Simulation summary

## monoclinic thallium cadmium cobalt fluoride Tl$_{2}$CdCoF$_{6}$ (P2/m, no. 10)
hybrid DFT (HSE06) results
largest magnitude of the magnetisation integrated over one Co-centred atomic sphere: 2.65 μB

## orthorhombic calcium copper oxide Ca$_{2}$Cu$_{3}$O$_{5}$ (Cmmm, no. 65)
hybrid DFT (HSE06) results
calculated lowest direct bandgap: 3.33 eV

## monoclinic Mg-Pd-Pt compound Mg$_{4}$PdPt (C2/m, no. 12)
DFT (r2SCAN) results
heat of formation: -0.6 eV atom⁻¹

## triclinic C$_{5}$H$_{11}$F$_{3}$N$_{2}$ (P-1, no. 2)
r2SCAN+rVV10 results
heat of formation: -0.6 eV atom⁻¹

## tetragonal iron ruthenium silicide FeRu$_{3}$Si$_{2}$ (P4/mmm, no. 123)
DFT (r2SCAN) results
average volume per atom: 13 Å3/atom

## orthorhombic strontium zirconium oxide SrZrO$_{3}$ (Imma, no. 74)
DFT (r2SCAN) results
B$_{0}$: 160 GPa
expt.: SrZrO3 (Pnma): bulk modulus = 157 GPa (powder, quoted from McKnight et al. and Knight and Bull)

## cubic Sc-Co-Zn compound Sc$_{12}$Co$_{6}$Zn (Im-3, no. 204)
DFT (r2SCAN) results
Sc local moment: -0.14 μB
Co local moment: 0.83 μB

## SrTi4O8 (C2/m)
r2SCAN+U results
B$_{0}$: 89 GPa

## tetragonal CuHg$_{2}$BS$_{4}$ (I-4, no. 82)
DFT (r2SCAN) results
B$_{0}$: 81 GPa

## monoclinic barium gold zinc nitride Ba$_{2}$AuZnN (P2$_{1}$/m, no. 11)
r2SCAN+rVV10 results
elastic stiffness C46: 3.5 GPa

## monoclinic Mg-Au-Bi compound Mg$_{3}$AuBi (P2$_{1}$/m, no. 11)
DFT (r2SCAN) results
electron occupation of the 5d subshell per gold atom: 9.8
occupied Au 5d band center relative to the Fermi level: -5.34 eV
electron occupation of the 6s subshell per bismuth atom: 1.9
occupied Bi 6s band center relative to the Fermi level: -11.50 eV
electron occupation of the 6p subshell per bismuth atom: 4.7
occupied Bi 6p band center relative to the Fermi level: -3.00 eV

## orthorhombic Sr-Ni-Zn compound Sr$_{3}$Ni$_{3}$Zn (Cmcm, no. 63)
DFT (r2SCAN) results
absorptive part of the interband relative permittivity at 0.5 eV: 62
absorptive part of the interband relative permittivity at 0.75 eV: 36
absorptive part of the interband relative permittivity at 1 eV: 24
absorptive part of the interband relative permittivity at 1.25 eV: 22
absorptive part of the interband relative permittivity at 1.5 eV: 19
absorptive part of the interband relative permittivity at 2 eV: 14

## AcNpPO2 (Cmcm)
DFT (r2SCAN) results
DOS(E$_{F}$): 0.007 per eV per atom

## Ca3YV4O12 (Pm)
r2SCAN+U results
remark: metallic, and in good metals electrons carry most of the heat
ratio of bulk modulus to shear modulus: 1.86
longitudinal wave velocity: 8.48 km s⁻¹
transverse wave speed c$_{T}$: 4.74 km s⁻¹
mean sound speed: 5.28 km s⁻¹
Debye characteristic temperature: 710 K
minimum lattice contribution to the thermal conductivity: 2.0 W m-1 K-1

## triclinic C$_{16}$H$_{13}$BrO$_{4}$ (P-1, no. 2)
DFT (r2SCAN) results
E$_{g}$ (r2SCAN, no SOC): 2.67 eV

## orthorhombic Ca-Mg-Cu compound Ca$_{2}$Mg$_{2}$Cu (Cmc2$_{1}$, no. 36)
DFT (r2SCAN) results
abs. cross section per particle volume (small sphere in water, 400–700 nm): 33 μm²/μm³
abs. cross section per particle volume (small sphere in water, 700–1350 nm): 3.2 μm²/μm³